Calculated properties

## GeReSeS2 [P21/c]
vdW-DF-cx results
volume: 20 Å³ per atom

## GaAg2BO4 [P-1]
DFT-r2SCAN results
volume: 12 Å³ per atom

## Ti4In3B2 (titanium indium boride) [C2/m]
DFT-r2SCAN results
volume: 16 Å³ per atom

## KTlBiF6 (potassium thallium bismuth fluoride) [P3]
DFT-r2SCAN results
volume: 15 Å³ per atom

## Rb2HgSn [Cmcm]
DFT-r2SCAN results
volume: 42 Å³ per atom

## Zr6Si (zirconium silicide) [Fmmm]
DFT-r2SCAN results
volume: 22 Å³ per atom

## WBi3 intermetallic [P4/nmm]
r²SCAN+rVV10 results
volume: 29 Å³ per atom

## Ga2Ru3MnMoTi [Cmme]
DFT-PBEsol results
volume: 14 Å³ per atom

## Ti2Ge2O5 [P2221]
r²SCAN+U results
volume: 13 Å³ per atom

## GeO [P21/c]
r²SCAN+rVV10 results
volume: 15 Å³ per atom

## Y3WN5 (yttrium tungsten nitride) [P4/nmm]
DFT-r2SCAN results
volume: 15 Å³ per atom

## Ga4BiAs3 (gallium bismuth arsenide) [P-43m]
r²SCAN+rVV10 results
volume: 25 Å³ per atom

## YRhOsS5 (yttrium rhodium osmium sulfide) [C2/m]
r²SCAN+rVV10 results
volume: 17 Å³ per atom

## CuCdO2 (copper cadmium oxide) [P21/c]
r²SCAN+U results
volume: 11 Å³ per atom

## Co3C2 [Pnma]
DFT-r2SCAN results
volume: 8 Å³ per atom

## W5Si2 (tungsten silicide) [P4/mmm]
DFT-r2SCAN results
volume: 16 Å³ per atom

## TbSn3Bi5 intermetallic [P3m1]
r²SCAN+rVV10 results
volume: 34 Å³ per atom

## Sr4HfV3O12 (strontium hafnium vanadium oxide) [Im-3m]
DFT-r2SCAN results
volume: 12 Å³ per atom

## CrSn2O6 [P-421m]
r²SCAN+U+rVV10 results
volume: 11 Å³ per atom

## Fe2SBr2 [C2/m]
DFT-r2SCAN results
volume: 21 Å³ per atom

## In2Se3 [R3m], no spin
r²SCAN+rVV10 results
volume: 27 Å³ per atom
expt.: In2Se3 (R3m): volume = 27.25 Å³/atom (diffraction)

## NbSe3 (niobium selenide) [P21/m], spin-restricted
r²SCAN+rVV10 results
volume: 22 Å³ per atom

## TiNb2O4 [Pm]
r²SCAN+U results
volume: 12 Å³ per atom

## LuFeO3 (lutetium iron oxide) [R3c]
r²SCAN+U results
volume: 12 Å³ per atom
expt.: LuFeO3 (Pnma): volume = 10.94 Å³/atom (diffraction)

## MoTcP2 (molybdenum technetium phosphide) [P63/mmc]
DFT-r2SCAN results
volume: 14 Å³ per atom

## TiSn3O5 [P21/c]
r²SCAN+rVV10 results
volume: 16 Å³ per atom

## WIr intermetallic [Pnma]
DFT-r2SCAN results
volume: 15 Å³ per atom
expt.: WIr (Pmma): volume = 14.78 Å³/atom (diffraction)

## ZrO4C [C2], spin-restricted
r²SCAN+rVV10 results
volume: 13 Å³ per atom

## BaHfSnTe5 (barium hafnium tin telluride) [Pc]
DFT-r2SCAN results
volume: 37 Å³ per atom

## Mo3PN4 [P63/mcm]
r²SCAN+rVV10 results
volume: 11 Å³ per atom

## NaCl-type BaSe
DFT-r2SCAN results
volume: 37 Å³ per atom
expt.: volume = 35.94 Å³/atom (diffraction)

## FeBSe3 [Pmma], spin-restricted
r²SCAN+rVV10 results
volume: 16 Å³ per atom